Simulation summary

Pt2 Sc3 Ti1 (P4/mmm) / MACE-MPA-0 (machine-learned potential) / volume: 18.5 Å³/atom
In2BrCl (Pmmn), 2 + 2 superlattice / PBEsol / energy of formation: -0.71 eV/atom
Ni1 Pt1 Si1 (P4/nmm) / PBEsol / reflectance at 589 nm: 51.43 % / refractive index at 589 nm: 3.269 / extinction coefficient at 589 nm: 2.949 / refractive index at 193 nm: 2.015 / extinction coefficient at 193 nm: 1.994
quaternary Heusler MnFeCoGa, periodic 1/1 multilayer / PET-OMat-S (machine-learned potential) / volume: 11.5 Å³/atom
Ir1 Mo1 Pt5 W1 (Cm), periodic 2/2 multilayer / PBEsol / energy of formation: -0.24 eV/atom
WC-type RuB / MACE-MPA-0 (machine-learned potential) / energy of formation: -0.32 eV/atom
hcp Ag (P6$_3$/mmc) / HISS / volume: 17.8 Å³/atom; vs expt.: volume 17.81 Å³/atom (diffraction)
Au1 Cd2 In2 Rh1 (P4/mmm), periodic 2/2 multilayer / PBEsol / volume: 21.7 Å³/atom
Al2 Ru3 Ti1 (Cmmm) / PET-MAD-S 1.6 (machine-learned potential) / bulk modulus: 193 GPa
TiCu2 (P6/mmm) / SCAN+rVV10 (remark: doubtful: the cell isn't fully relaxed) / energy of formation: -0.15 eV/atom
Ge1 Ir2 Sn1 (Pmma), periodic 1/1 multilayer / r2SCAN / mean distance from Ge to its 6 nearest neighbours: 2.628 Å
C2 Nb1 V1 (Pmmn), periodic 2/2 multilayer / HSE06 / density of states within about 0.4 eV of the Fermi level: 0.354 states/eV per atom
Al3 Ir1 Rh2 (P4/mmm) / LDA / density of states within about 0.4 eV of the Fermi level: 0.336 states/eV per atom
Bi1 Li1 Sr1 Te3 (P2$_1$/m) / PET-OMAD-S (machine-learned potential) / energy of formation: -0.88 eV/atom
F1 Sc1 Se1 (P4/nmm) / HSE06 / mean electron mass: 0.44 m_e
Mo1 Ti1 (Pmmm), periodic 1/1 multilayer / PBEsol / volume: 15.7 Å³/atom
N2 Sn1 Sr1 (I$\bar{4}$2d) / HSE06 / mean electron mass: 0.25 m_e
Al1 Co1 Ni1 Si2 (P2/c), periodic 2/2 multilayer / AM05 / density of states within about 0.4 eV of the Fermi level: 0.227 states/eV per atom
1T-NbS$_2$ / LDA / density of states within about 0.4 eV of the Fermi level: 0.531 states/eV per atom
HfZrAg2Sn4 (P4mm) / TPSS (remark: doubtful: it includes the strain energy of another functional's geometry) / energy of formation: -0.31 eV/atom
Cd1 Hg1 Se2 (P$\bar{4}$m2), periodic 1/1 multilayer / CHGNet 0.3.0 (machine-learned potential) / shear modulus (Hill average): 3.91 GPa / Young's modulus (Hill average): 11.38 GPa / Poisson's ratio (Hill average): 0.455 / longitudinal speed of sound in a polycrystal: 2.698 km/s / transverse speed of sound in a polycrystal: 0.779 km/s / elastic Debye temperature: 84.81 K
A15 Mo$_3$Ga (Pm$\bar{3}$n) / HSEsol / calculated band gap: 0.00 eV; vs expt.: band gap 0 eV (A15, a metal, no gap)
Br1 In1 (Fm$\bar{3}$m) / HSE06 / calculated band gap: 1.93 eV; vs expt.: Br1 In1 (Cmcm): band gap 2.13 eV (single crystal, 2 K, wavelength-modulated absorption)
Ga1 Hf1 In1 Ti1 (P4mm) / r²SCAN+SOC / density of states within about 0.4 eV of the Fermi level: 0.657 states/eV per atom
Fe1 Pt2 W1 (P4/mmm) / LDA / net moment: 0.79 μB/atom
Ge1 Hf1 Ru1 (Pnma) / r2SCAN / calculated band gap: 0.00 eV
Cd1 Hg1 Se2 Sn2 (Pccm), periodic 1/1 multilayer / r²SCAN-L (remark: doubtful: it includes the strain energy of another functional's geometry) / energy of formation: -0.24 eV/atom
Au1 Ga1 Hf1 (F$\bar{4}$3m) / RPA@r²SCAN / energy of formation: -0.46 eV/atom
Ti3V3MoFe (R-3), 2 + 2 superlattice / PBEsol / energy of formation: -0.02 eV/atom
As1 Ga2 In1 P1 Sb1 (Pmm2), periodic 1/1 multilayer / PET-MAD-S 1.6 (machine-learned potential) / volume: 25.5 Å³/atom
Nb2 Ni1 Pt1 (Pmm2), periodic 1/1 multilayer / LDA / calculated band gap: 0.00 eV
Bi2 Po3, 2D sheet, double layer, interlayer rotation 180°, Po over a subsurface Po site / r²SCAN+D3(BJ) (remark: doubtful) / electron affinity: 4.41 eV